## α-diplatinum silicide, under 1.5 GPa
SevenNet-l3i5 (machine-learned potential) results
remark: doubtful: this method may have relaxed the cell to another structure than the given one; without LO-TO splitting
highest Γ-point phonon frequency: 286 cm^-1

## InBN₂ in P-4m2, -3% equibiaxial strain in (001)
GGA-PBEsol results
remark: without LO-TO splitting
highest Γ-point phonon frequency: 918 cm^-1

## Y₂C (diyttrium carbide) in R-3m, under 3 GPa
GGA-PBEsol results
room-temperature resistivity: 49 uOhm cm
experimental value: Y2C (R-3m) at ambient pressure: resistivity = 217 μΩ cm (polycrystal, 300 K)

## CdSnSeTe in P3m1
PET-OMAD-S (machine-learned potential) results
cell volume per atom: 33 Å³/atom

## TaRhCo2 in P4/mmm
MACE-MPA-0 (machine-learned potential) results
C44: 165.8 GPa
ν (Hill average): 0.286
polycrystalline longitudinal sound velocity: 5.910 km s⁻¹
polycrystalline transverse sound velocity: 3.235 km s⁻¹
Debye temperature derived from elastic moduli: 455.2 K

## Cs₂GeCl₆ (cesium hexachlorogermanate) in Fm-3m
DFT-LDA results
cell volume per atom: 26 Å³/atom
experimental value: volume = 29.56 Å³/atom (diffraction)

## WC-type niobium nitride, +2% equibiaxial strain in (11-20)
GGA-PBEsol results
perpendicular strain ε⊥ along the (11-20) normal: -1.079 %

## AuPd2Sn in P-6m2
GGA-PBE results
ΔHf: -0.1 eV atom⁻¹

## NbMoN₂ in Imm2
GGA-PBEsol results
lowest ω_opt(Γ) (< 0 if imaginary): 224.9 cm^-1
dimensionless electron–phonon coupling λel-ph: 0.489
mean free path le of conduction electrons at 300 K: 6.197 nm

## Zr2CB in P-3m1
GGA-PBEsol results
C13: 155.4 GPa
C33: 287.4 GPa
C44: 177.6 GPa
unscreened plasma energy averaged over polarisation directions: 4.933 eV
free-carrier plasma energy in the ab plane: 3.925 eV
Drude ħω_p (c-axis component): 6.496 eV

## zinc-blende InP in F-43m
DFT-LDA results
conduction-band effective mass: 0.05 m0
experimental value: electron mass = 0.08 m_e (300 K)

## D022 TiAl3 in I4/mmm
r2SCAN meta-GGA results
near-Fermi-level density of states (DOS, window half-width ≈ 0.2 eV): 0.403 states/eV per atom
mean magnitude of the group velocity on the Fermi surface: 5.004 10⁵ m/s
unscreened plasma energy averaged over polarisation directions: 4.412 eV
free-carrier plasma energy in the ab plane: 4.551 eV
Drude ħω_p (c-axis component): 4.121 eV
directionally averaged resistivity–mean free path product: 14.41 10⁻¹⁶ Ω m²

## CaMg2Sb2 in P-3m1, at 1 GPa
HSE06@PBE results
computed electronic band gap: 1.3 eV

## wurtzite aluminum nitride in P6₃mc
GGA-PBEsol results
cell volume per atom: 10 Å³/atom
experimental value: volume = 10.43 Å³/atom (diffraction)

## frankdicksonite (barium fluoride)
r²SCAN+rVV10 results
lowest ω_opt(Γ) (< 0 if imaginary): 194.4 cm^-1

## TiRu₂Ga in P4/mmm
PET-OMat-S (machine-learned potential) results
lowest ω_opt(Γ) (< 0 if imaginary): 120.5 cm^-1